DFT results

## zinc-blende GeSi (F-43m), interstitial Ag
r2SCAN results
remark: may include the filling of a band
E_b of one added Ag atom: -2.77 eV

## potassium cadmium phosphide K₄CdP₂ (No. 166)
r2SCAN results
cell volume per atom: 36.1 Å^3/atom

## Ba3Pt2O7 (Cc)
r2SCAN+rVV10 results
theoretical energy band gap: 0.00 eV

## Ga₈O₅(BO₄)(BO₃)₃ (No. 8)
DD-r2SCANH with spin-orbit coupling results
difference between the lowest direct and fundamental band gaps (E_dir − E_g) in DD-r2SCANH: 0.02 eV

## titanium gallium oxide Ti₆Ga₂O (No. 225)
r2SCAN results
incompressibility: 146 GPa

## SrSiN₂ (No. 64)
r2SCAN results
theoretical minimum direct band gap: 3.22 eV
lab value: SrSiN2 (P21/c): band gap 4.2 eV (powder, diffuse reflectance)

## zinc-blende InAs (F-43m)
r2SCAN+rVV10 results
Wulff shape elongation: 1
flatness of the Wulff construction: 1
relative area of the most exposed facet family in the Wulff construction: 96 %
average surface energy γ_avg of the Wulff particle: 0.70 J/m²
ΔE_f (5 nm particle): -0.199 eV/atom
equilibrium morphology sphericity: 0.916
lab value: surface energy 0.43 J/m² (single crystal, (110) face, indentation)

## CaZr(BO3)2 (R-3)
r2SCAN+rVV10 results
Wulff shape elongation: 1
flatness of the Wulff construction: 1.03
relative area of the most exposed facet family in the Wulff construction: 63 %
average surface energy γ_avg of the Wulff particle: 0.97 J/m²
ΔE_f (5 nm particle): -3.118 eV/atom
equilibrium morphology sphericity: 0.91